Calculated properties

Experiment gives Sn3N4 (Fd-3m) an ionisation energy of 5.9 eV (film). A (0001) slab of β-Sn3N4 (P63/m) (slab thickness = 3.4 Å) was studied in GGA-PBEsol, where its IP equals 6.13 eV.
A (010) slab of CaCd2C3N6 (C2/m) (slab thickness = 5.3 Å) was studied in GGA-PBEsol, where its IP equals 5.27 eV.
A two-dimensional structure of GeSiO3 (R-3) (1L nanosheet) was studied in HSE06@PBE, where its IP equals 6.69 eV.
The (110) surface of rock-salt CsF (Fm-3m) (4.3 Å film) was studied in RPBE, where its IP equals 5.16 eV.
The (010) surface of M'-LuTaO4 (P2/c) (10.8 Å film) was studied in r²SCAN, where its IP equals 8.03 eV.
A two-dimensional structure of Hf3Se5S was studied in HSE, where its IP equals 6.21 eV.
A (11-20) slab of CdHgS2 (P3m1) (slab thickness = 4.2 Å) was studied in GGA-PBEsol, where its IP equals 5.89 eV.
The (111) surface of LaB6 (Pm-3m) (4.8 Å film) was studied in r²SCAN, where its IP equals 4.13 eV.
A sheet of MoSSe was studied in GGA-PBE (remark: doubtful), where its IP equals 5.28 eV.
The (11-20) surface of GaAl4Sb5 (R3m) (8.7 Å film) was studied in r²SCAN, where its IP equals 5.02 eV.
Within GGA-PBE, a (001) slab of pyrite FeS2 (Pa-3) (slab thickness = 7.9 Å) (remark: doubtful) is found to have an IP of 4.87 eV.
Within GGA-PBE, a (001) slab of AlPO4 (P21) (slab thickness = 9.0 Å) is found to have an IP of 7.78 eV.
A (11-20) slab of CdHgSTe (R3m) (slab thickness = 8.7 Å) was studied in GGA-PBEsol, where its IP equals 5.39 eV.
Within HSE, a two-dimensional structure of Bi2Sb2SeTe5 (P2/m) (1L nanosheet) is found to have an IP of 5.41 eV.
A two-dimensional structure of HfZr2SnS8 (Cm) (2-layer stack) was studied in DFT-LDA, where its IP equals 6.55 eV.
Within GGA-PBE, a (11-20) slab of In3NPAs (P3m1) (slab thickness = 6.0 Å) is found to have an IP of 4.72 eV.
Within GGA-PBEsol, the (11-20) surface of Ga2Al3As5 (Cm) (4.0 Å film) is found to have an IP of 5.48 eV.
In the lab, MgO (Fm-3m) shows an ionisation energy of 9.1 eV (UPS). A (110) slab of B1 MgO (slab thickness = 7.4 Å) was studied in HSE06@PBE, where its IP equals 5.94 eV.
A two-dimensional structure of MnBi2Te4 (R-3m) (1L nanosheet) was studied in optB88-vdW, where its IP equals 5.02 eV.
Within PW91, the (110) surface of zinc-blende AlP (F-43m) (5.8 Å film) is found to have an IP of 5.60 eV.
The (010) surface of BaSrZn2O2S2 (Amm2) (9.6 Å film) was studied in GGA-PBEsol, where its IP equals 4.69 eV.
Within GGA-PBE, a slab cut parallel to the (100) plane of TiO2 (~9 Å thick) is found to have an IP of 7.68 eV.
Measurements on SnS2 (P-3m1) find an ionisation energy of 6.44 eV (single crystal, 300 K, slight surface contamination, possible band bending, XPS). A two-dimensional structure of 4H-SnS2 (P63mc) (2-layer stack) was studied in PBEsol+D3(BJ) (remark: doubtful), where its IP equals 6.58 eV.
A two-dimensional structure of WSeS (P-3m1) (3-layer stack) was studied in PBE+D3(BJ) (remark: doubtful), where its IP equals 4.44 eV.